Simulation summary

Task: estimate the PET-OMAD-S (machine-learned potential) result for Sb4Si3 (space group P6_3/m, #176).
Answer: energy of formation 0.39 eV/atom

Q: What does DFT (LDA) give for Pb3SnTi2O9 (space group Cm) (+1% uniaxial strain along [010], other dimensions held)?
A: The hole mass (harmonic mean over directions) is 0.607 m_e, the energy relative to the unstrained cell is 1.050 meV/atom and the uniaxial stress, positive in tension is 2.699 GPa.

Task: estimate the DFT (PBE) result for AlB2-type niobium diboride.
Answer: energy of formation -0.75 eV/atom
Experimentally, it has a formation enthalpy of -181 kJ/mol (298 K, direct synthesis calorimetry).

Q: What does DFT (LDA) give for InN6Sc5 (space group P-3m1, #164)?
A: The volume is 11.1 Å³/atom.

Q: What does DFT (PBE) give for TiSiC2 (space group P63mc)?
A: The calculated band gap is 1.21 eV.

Q: What does DFT (PBEsol) give for Ga3Hf3Ti2 (space group P6_3/mcm, #193) (ε_biax = +0.8% in the (0001) plane)?
A: The volume is 17.9 Å³/atom.

Q: What does PET-OMat-S (machine-learned potential) give for CdSb (space group Pmmm) (remark: doubtful: it relaxed to a cell whose proportions differ from the given one's by over 8%)?
A: The energy relative to the Pbca structure is 142.2 meV/atom.

Task: estimate the MACE-MPA-0 (machine-learned potential) result for MoN3NbZr (space group P2_1/m, #11) (+2% uniaxial deformation along [001]) (remark: doubtful: it relaxed to a cell whose proportions differ from the given one's by over 8%).
Answer: energy relative to the unstrained cell 4.214 meV/atom and uniaxial stress, positive in tension 6.071 GPa